Calculated properties

| compound | symmetry | system | theory | remark | result | experimental value |
|---|---|---|---|---|---|---|
| beta-YDS | C2/m, #12 | +1% biaxial strain in the (001) plane | r²SCAN | - | lattice constant a 6.953 Å; lattice constant b 9.081 Å; lattice constant c 4.684 Å; density 3.973 g/cm³; mean distance to the nearest neighbour 1.744 Å; shortest distance from Y to its first shell of neighbours 2.256 Å | Y2Si2O7 (C2/m): a = 6.875, b = 8.97, c = 4.721 Å (powder diffraction, on the paper's own axes); unstrained Y2Si2O7 (keiviite, monoclinic, thortveitite group, C2/m): density = 4.05 g/cm³ |
| γ′-Co3Ti | - | -1.2% biaxial strain in the (110) plane | LDA | doubtful: the cells may be in different spin or electronic states, so their differences needn't come from the stated change | density of states within about 0.2 eV of the Fermi level 1.452 states/eV per atom; mean Fermi velocity 2.286 10⁵ m/s; spin polarisation near the Fermi level -14.88 % | - |
| Au2SnSTe2 | P3m1 | on the lattice of In2SnSTe2 | r²SCAN | doubtful: this method may have relaxed the cell to another structure than the given one | density of states within about 0.2 eV of the Fermi level 0.619 states/eV per atom | - |
| ordered Cs0.2K0.8Cl | Immm, #71 | - | GGA-PBEsol | - | lowest optical phonon at the zone centre (negative if imaginary) 39.54 cm⁻¹; mean electronic relative permittivity 2.415; long-wavelength refractive index (mean over directions) 1.554 | - |
| AlNb2Sc | P4/mmm, #123 | - | optB88-vdW | doubtful | mean Fermi velocity 2.686 10⁵ m/s | - |
| Pt5Rh | P4/mmm, #123 | - | LAK | - | energy of formation -0.02 eV/atom | - |
| InScTe3 | Cmc2_1, #36 | - | HSE06+D3(BJ) | - | mean electron mass 0.42 m_e | - |
| TaVNi6 | Cmmm | +3% uniaxial strain along [100], other dimensions held | LDA (VWN) | - | calculated band gap 0.00 eV | - |
| La2CrMoO8 | C2 | - | r²SCAN | doubtful | lowest optical phonon at the zone centre (negative if imaginary) 79.39 cm⁻¹ | - |
| Br4C2S2 | P2_1/c, #14 | - | r2SCAN+D3(BJ) | - | static permittivity 4.3 | - |
| SSe2Sr3 | P-3m1, #164 | - | GGA-PBEsol | - | static permittivity 11.5 | - |
| SnV5 | Cmmm, #65 | - | GGA-PBEsol | - | bulk modulus 182 GPa | - |
| CaTe5Zn4 | I-4m2, #119 | - | GGA-PBEsol | doubtful | mean electronic relative permittivity 8.017; long-wavelength refractive index (mean over directions) 2.832 | - |
| ordered Ru2ZnSn0.5Ge0.5 | P4/mmm, #123 | on the lattice of Ru4Zn2GaGe | r²SCAN | - | resistivity from phonons at 300 K (in the basal plane) 12.30 μΩ cm; resistivity from phonons at 300 K (along c) 13.63 μΩ cm; electron-phonon coupling constant λ 0.386; electrons' mean free path at 300 K 5.766 nm | - |
| Ti2N | P-3m1 | - | HSE06 | - | density of states within about 0.2 eV of the Fermi level 0.701 states/eV per atom; mean Fermi velocity 3.084 10⁵ m/s | - |
| AtHg | F-43m, #216 | - | LAK | - | density of states within about 0.2 eV of the Fermi level 0.739 states/eV per atom; mean Fermi velocity 4.213 10⁵ m/s | - |